Task: estimate the PBEsol result for the (100) surface of CsCaBr3 (space group Cmcm) (6.4 Å film).
Answer: calculated minimum direct band gap 3.309 eV

Q: What does HSEsol give for a sheet of BiSbSe3 (space group Pmn21) (2 layers)?
A: The calculated minimum direct band gap is 1.418 eV and the harmonic mean of the directional hole effective masses is 0.657 mₑ.

Task: estimate the sX-LDA result for a (100) slab of Ba1 P2 Sr1 Zn1 (space group Cmc21) (slab thickness = 6.4 Å).
Answer: calculated minimum direct band gap 1.237 eV

Task: estimate the HSE06+D3(BJ) result for a nanosheet of Ga2 Se3 (space group C2/m) (2-layer).
Answer: calculated minimum direct band gap 2.128 eV and harmonic mean of the directional hole effective masses 0.368 mₑ
Experimentally, bulk Ga2 Se3 (α, sphalerite, F-43m) has a smallest direct gap of 2.1 eV.

Q: What does HSE06 give for a (100) slab of ordered Hg0.6Zn0.4Te (space group Imm2) (slab thickness = 4.5 Å)?
A: The calculated minimum direct band gap is 2.358 eV.

Q: What does HSE06 give for a (110) slab of Au1 C2 K1 (space group P4/mmm) (slab thickness = 6.0 Å)?
A: The calculated minimum direct band gap is 3.338 eV.

Q: What does HSE06 give for Mg1 S1 (space group P42/mnm)?
A: The calculated minimum direct band gap is 4.514 eV.

Task: estimate the HISS result for a nanosheet of Ge1 Sb1 Te3 (space group R-3) (2-layer).
Answer: calculated minimum direct band gap 1.349 eV

Task: estimate the HSE06 result for a (010) slab of Ag2 Cd1 Ge1 Se1 Te3 (space group Cm) (slab thickness = 8.8 Å).
Answer: calculated minimum direct band gap 1.360 eV

Q: What does HSEsol give for a (100) slab of Ge2 Si1 Sn3 (space group I-4m2) (H-terminated 6.5 Å slab)?
A: The calculated minimum direct band gap is 1.821 eV.

Task: estimate the LDA result for Lu1 Na1 Se2 (space group R-3m).
Answer: calculated minimum direct band gap 2.649 eV

Q: What does HSE06 give for F1 Fr1 O2 Se1 (space group P21/m)?
A: The calculated minimum direct band gap is 5.376 eV.

Task: estimate the HSE06 result for a (010) slab of ordered K0.5Na0.5C (space group Pnma) (slab thickness = 10.9 Å).
Answer: calculated minimum direct band gap 4.570 eV

Task: estimate the vdW-DF-C09 result for a (100) slab of Ag1 O2 Rb1 (space group C2/c) (slab thickness = 6.5 Å).
Answer: calculated minimum direct band gap 1.651 eV

Q: What does HSE06 give for the (100) surface of CsAgS3 (space group C2/c) (11.2 Å film)?
A: The calculated minimum direct band gap is 0.262 eV.

Task: estimate the r2SCAN+rVV10 result for As1 In1 Te1 Zn1 (space group R3m).
Answer: calculated minimum direct band gap 0.658 eV

Q: What does HSE06 give for a thin film exposing the (100) face of Cu3 Se2 Tl1 (≈14-Å-thick layer)?
A: The calculated minimum direct band gap is 0.873 eV.

Task: estimate the HSE06 result for Se1 Sn1 (space group I4/mmm) (remark: doubtful).
Answer: calculated minimum direct band gap 1.355 eV
When Se1 Sn1 (orthorhombic (GeS-type, Pnma)) is measured, the smallest direct gap is 1.07 eV (single crystal, 20 K, photoreflectance).

Q: What does HSE06 give for Au1 S2 Sc1 Se1 Sn1 (space group Cmcm)?
A: The calculated minimum direct band gap is 1.792 eV.

Task: estimate the HISS+SOC result for a thin film exposing the (100) face of Pb2 S3 Sn1 (≈8-Å-thick layer, film plane {110} in the underlying cubic frame, outermost Pb exchanged for Hg).
Answer: calculated minimum direct band gap 1.132 eV

Task: estimate the HSE06 result for a thin film exposing the (010) face of Cd1 F1 H1 O1 (~11 Å thick, indexed on the ordered crystal's axes, outermost F replaced by Br).
Answer: calculated minimum direct band gap 2.467 eV

Task: estimate the HSE06 result for Ca5S4Se (space group C2/m).
Answer: calculated minimum direct band gap 3.747 eV

Task: estimate the HSE06 result for a (010) slab of Ca5 Se6 Sr1 (space group C2/m) (slab thickness = 12.6 Å).
Answer: calculated minimum direct band gap 2.798 eV

Q: What does HLE17 give for ordered MoS0.5Te1.5 (space group C2/m)?
A: The calculated minimum direct band gap is 0.975 eV.